With vdW-DF-cx, we obtain for Hg₃STe₂(100) (Imm2) (8.9 Å thick) a calculated energy gap of 0.74 eV. With DFT-HSE06, we obtain for the point defect Ge(Ga) in InGaAlSb₃ (P2) (1 out of 4) a calculated largest eigenvalue gap in the neighborhood of the Fermi level of 0.285 eV and a calculated energy separation between the highest filled and lowest empty states of 0.000 eV. Calculations on Co₄Ni(001) (Immm) (18.3 Å thick) with DFT-HSE06 yield an electron work function of 4.08 eV. With DFT-HSE06, we obtain for the point defect Sb(Te) (site 1 of 2) in Ge₆S₃SeTe₂ (P1) (1 out of 4) (remark: doubtful: it includes the strain energy of another functional's geometry) an energy of substitution of 0.76 eV. Calculations on the point defect Hg(Ga) (site 2 of 2) in InGa₂AlAs₄ (Pm) (1 out of 8) with PBEsol+D3 (remark: doubtful: it includes the strain energy of another functional's geometry) yield an energy of substitution of 1.17 eV. Calculations on Cs₂FeF₆(11-20) (P-3m1) (6.1 Å thick) with DFT-PBEsol yield a highest spin moment of any atom of 3.062 μ_B. With rMS-RPBEl, we obtain for NbPt₈ (I4/mmm) a DOS near EF (about ±0.2 eV) of 0.878 states/eV per atom. With DFT-r2SCAN, we obtain for La₂Pd₄AgSb₃ (P-4m2) a cell length a of 4.587 angstrom and a c of 10.61 angstrom. Calculations on Sr2AlGeAs (P21/m) with DFT-PBEsol yield an incompressibility of 32 GPa. With HSE12s, we obtain for a sheet of LaBrI2 (Cmcm) (1 layer) a calculated smallest direct gap of 3.539 eV. With HISS, we obtain for CaGa₂Sn (Pnma) a DOS near EF (about ±0.4 eV) of 0.199 states/eV per atom. Calculations on VCr2Mn3 (P4/mmm) with PET-OMat-S (machine-learned potential) yield an incompressibility of 197 GPa. Calculations on Cu substituting for Ni in RuCoNi (I4mm) (1 in 9) with DFT-PBEsol yield a cell length a of 2.554 angstrom, a c of 10.49 angstrom, an average distance from the impurity site to the 12 nearest atoms of 2.552 angstrom and an atomic volume change ΔΩ/Ω0 of 0.350 %. Calculations on Ag₃Sn(100) (I4/mmm) (4.2 Å thick) with DFT-HSE06 (remark: doubtful: the k-mesh, or the interpolation on it, may be too coarse) yield an electron work function of 4.26 eV. Calculations on the point defect Pd(Ir) in VIrAl₂ (Fm-3m) (1 out of 8) with DFT-r2SCAN yield a cell length a of 6.077 angstrom, an average distance from the impurity site to the 8 nearest atoms of 2.672 angstrom and an atomic volume change ΔΩ/Ω0 of 0.296 %. With WC, we obtain for a sheet of SiAs an electron affinity (EA) of 3.79 eV. Calculations on Mo2C (Pbcn) with r2SCAN+SOC (remark: doubtful: it includes the strain energy of another functional's geometry) yield a heat of formation of -0.17 eV per atom. In the lab, it shows a formation enthalpy of -52.3 kJ/mol (orthorhombic, 298 K). With vdW-DF2, we obtain for BaAgBi(11-20) (P-6m2) (7.3 Å thick) (remark: doubtful: it includes the strain energy of another functional's geometry) an E_surf of 0.54 J/m2. Calculations on Zn substituting for Al (site 3 of 4) in TiCo2Ni3Al4 (P4mm) (1 in 16) with DFT-PBEsol yield an energy of substitution of 0.79 eV. Calculations on GaAl₂N₂P(11-20) (P3m1) (10.0 Å thick) with DFT (LDA) (remark: doubtful: it includes the strain energy of another functional's geometry) yield an E_surf of 0.85 J/m2. With DFT-HSE06, we obtain for Hf₂TiMoN₂(010) (Amm2) (7.5 Å thick) (remark: doubtful: it includes the strain energy of another functional's geometry) an E_surf of 2.65 J/m2. Calculations on CaLaIrCu(110) (Amm2) (8.6 Å thick) with r2SCAN+SOC yield an electron work function of 3.08 eV. With DFT-HSE06, we obtain for the (11-20) surface of MgSnO3 (R3c) (5.3 Å film) an E_surf of 1.55 J/m2. Calculations on the point defect Se(B)[0] in BPSe₄ (I-4) (30-atom simulation cell) with DFT-HSE06 yield a calculated energy separation between the highest filled and lowest empty states of 0.680 eV. With DFT-PBEsol, we obtain for Ca₂Cu₄Ga₃Si (P-4m2) a heat of formation of -0.33 eV per atom. Calculations on the point defect Bi(S) (site 1 of 3) in BaCu₃InS₄ (Ama2) (1 out of 16) with DFT-HSE06 yield a calculated largest eigenvalue gap in the neighborhood of the Fermi level of 1.285 eV and a calculated energy separation between the highest filled and lowest empty states of 0.000 eV. In the lab, undoped BaCu3InS4 (Ama2) shows a band gap of 2.02 eV (UV-vis diffuse reflectance). With DFT-r2SCAN, we obtain for AuCuSnBi(11-20) (P3m1) (4.4 Å thick) an E_surf of 0.52 J/m2. Calculations on the point defect Fᵢ[0] in Cd₂Sn₃ZnO₆ (Cm) (relative to the pure elements, supercell of 24 atoms) with DFT (LDA) yield a formation enthalpy of -3.52 eV. Calculations on Mg2Co3CuO6 (Pm) with DFT-r2SCAN (remark: not the ground state; doubtful: the cell and its end members may not have kept one structure) yield a mixing enthalpy with respect to Pmmn MgCu₂O₃ and Pmmn MgCo₂O₃ of 9.716 meV/atom. With DFT-HSE06, we obtain for a neutral Ti vacancy (15-fold site) in Ti7Al6 (R-3m) (52-atom cell, Al-rich) (remark: doubtful: it includes the strain energy of another functional's geometry) a formation enthalpy of 3.36 eV. Calculations on the point defect Al(Mg) in MgGa₂ (I4/mmm) (1 out of 9) with DFT-r2SCAN yield a cell length a of 3.020 angstrom, a c of 11.95 angstrom, an average distance from the impurity site to the 12 nearest atoms of 2.927 angstrom and an atomic volume change ΔΩ/Ω0 of -0.865 %. Calculations on Ba₃Pd₂Ag₇ (R-3m) with PET-MAD-S 1.6 (machine-learned potential) yield a lowest optical-branch frequency at the BZ center (negative for an imaginary mode) of 33.27 cm-1.